Computed values

We ran PET-OMat-S (machine-learned potential) on Ti<sub>5</sub>Nb<sub>2</sub>NiSi<sub>8</sub> (Pm) and found that its bulk elastic modulus is 135 GPa.
We ran PET-OMAD-S (machine-learned potential) on orthorhombic PtSi (Pnma) (+2% uniaxial strain along [100]) and found that its cell volume per atom is 15.0 Å^3/atom. Measurements on unstrained PtSi (Pnma) find a volume of 14.79 Å³/atom (diffraction).
We ran rigid-ion Morse (force field) on BaCaTi<sub>2</sub>O<sub>6</sub> (Amm2) (-1.5% biaxial strain in the (001) plane) (remark: doubtful) and found that its E(ε) − E(0) is 6.215 meV per atom and its mean in-plane stress σ<sub>∥</sub> (positive = tensile) is -5.615 GPa.
We ran PBE on Zn2HfSnN4 (Pc) (+0.75% uniaxial strain along [010]) and found that its cell volume per atom is 13.9 Å^3/atom.
We ran rSCAN on Ba<sub>2</sub>SrTi<sub>3</sub>O<sub>9</sub> (Amm2) (-2.25% uniaxial strain along [100]) and found that its calculated min. direct gap is 2.962 eV.
When niobium hemicarbide (P-3m1) (+1.5% uniaxial strain along [11-20]) is calculated with PBEsol, the calculated band-gap energy is 0.00 eV. Measurements on unstrained NbC0.5 (alloy, orthorhombic) find a band gap of 0 eV (a metal, no gap).
When Y2Re4SiGeC2 (Amm2) (+1.6% biaxial strain in the (001) plane) is calculated with PBEsol, the unit-cell parameter a is 7.432 Å, the lattice parameter b is 3.999 Å, the lattice constant c is 10.68 Å, the ρ is 10.96 g/cm^3, the nearest-neighbor distance averaged over all atoms is 2.212 Å and the smallest first-neighbour distance of germanium is 2.538 Å.
We ran TPSS on VWN2 (Pmm2) (+2.4% biaxial strain in the (001) plane, other dimensions held) and found that its calculated band-gap energy is 0.00 eV.
We ran LDA on ScYN<sub>2</sub> (R-3m) (remark: doubtful: it includes the strain energy of another functional's geometry) and found that its enthalpy of formation is -2.42 eV per atom.
We ran PET-OMat-S (machine-learned potential) on Pt<sub>6</sub>SiGe<sub>2</sub> (P-6) (remark: without LO-TO splitting) and found that its ω<sub>max</sub>(Γ) is 350 cm-1.
We ran MACE-MPA-0 (machine-learned potential) on SrCuSnO<sub>4</sub> (I4mm) and found that its enthalpy of formation is -1.64 eV per atom.
When K₂AgInCl₆ (No. 225) is calculated with PBE, the calculated band-gap energy is 0.94 eV.